DFT results

PBEsol run on AuSbS2 [R-3m] finished: mass density = 8.013 g/cc, avg. NN distance rNN = 2.685 angstrom, a = 3.926 angstrom, cell parameter along the c axis = 17.83 angstrom, average of the 6 shortest interatomic distances from the Au site = 2.659 angstrom
r2SCAN run on GaTe, 2D slab finished: ionization potential = 5.50 eV
PBE run on Al2V3Mo3 [Pmm2] finished: theoretical band gap = 0.00 eV
TPSS run on ReSSe [R3m] (remark: doubtful: it includes the strain energy of another functional's geometry) finished: E_f = -0.15 eV/atom
PET-OMat-S+D3(BJ) (machine-learned potential) run on In3GaSe2S2 [P3m1], +3% (0001) biaxial strain finished: energy difference ΔE with respect to the unstrained lattice = 12.20 meV/atom, ⟨σ∥⟩ (tension positive) = 2.385 GPa
PBEsol run on InAlAsBi [Pmm2] finished: cell volume per atom = 29.8 Å³ per atom
PBE run on Mg2SiCO6 [R32] finished: mass density = 2.940 g/cc, avg. NN distance rNN = 1.567 angstrom, a = 4.887 angstrom, cell parameter along the c axis = 15.13 angstrom, average of the 6 shortest interatomic distances from the Mg site = 2.144 angstrom
PBE run on CoPd3Si8 [Pmmm] finished: E_f = -0.24 eV/atom
PET-OMat-S (machine-learned potential) run on Si3CSn2 [P3m1] finished: incompressibility = 74 GPa
vdW-DF-cx run on ordered Ge0.5Si0.5O2 [Cmmm] finished: hole effective mass mh* harmonically averaged over directions = 1.272 m_e
PET-OMat-S (machine-learned potential) run on TaCrC2 [R-3m] finished: E_f = -0.21 eV/atom
PBEsol run on AuZn [P63/mmc] finished: cell volume per atom = 18.1 Å³ per atom; vs measured: AuZn (Pm-3m): volume = 16.23 Å³/atom (diffraction)
LDA run on h-MgO [P63/mmc], at 4 GPa finished: theoretical band gap = 3.62 eV; vs measured: MgO (rock salt, Fm-3m) at ambient pressure: band gap = 7.83 eV
LAK run on PbCdSe2 [P4/mmm] finished: cell volume per atom = 28.0 Å³ per atom
r2SCAN run on ordered Mg0.5Zn0.5Cu3 [P4/mmm], -1.6% (110) biaxial strain finished: density of electronic states g(E) within roughly 0.2 eV on either side of the Fermi level = 0.278 states/eV per atom, energy difference ΔE with respect to the unstrained lattice = 5.158 meV/atom, ⟨σ∥⟩ (tension positive) = -3.903 GPa
PBEsol run on Ge2ZrTiO6 [P4mm] finished: mass density = 4.852 g/cc, avg. NN distance rNN = 1.950 angstrom, a = 5.433 angstrom, cell parameter along the c axis = 4.410 angstrom, average of the 8 shortest interatomic distances from the Ge site = 2.543 angstrom